Calculated properties

We ran PBE+D3(BJ) on Mo2WS6 (Cm, no. 8) (+1.5% biaxial strain in the (001) plane) and found that its unit-cell parameter a is 5.546 Å, its b lattice parameter is 9.606 Å, its cell length c is 6.231 Å, its density is 5.951 g/cm3, its mean nearest-neighbour distance is 2.411 Å and its minimum first-shell coordination distance d_min of W is 2.409 Å. When Se (elemental selenium) (Pbam, no. 55) is calculated with PBE+D3, the volume per atom is 23 Å^3/atom. As measured, Se (P21/c) has a volume of 30.13 Å³/atom (diffraction). We ran GGA-PBE on PtFe2 (P-3m1) and found that its density of electronic states g(E) within roughly 0.2 eV on either side of the Fermi level is 1.067 states/eV per atom, its average electron speed at the Fermi level is 2.895 10⁵ m/s, its degree of spin polarisation around E_F is -67.73 % and its largest single-site spin moment (m_max) is 2.797 μ_B. When NbHf5N6 (P-3m1, no. 164) (+0.5% biaxial strain in the (0001) plane) is calculated with r²SCAN, the (0001) out-of-plane strain is -0.420 %.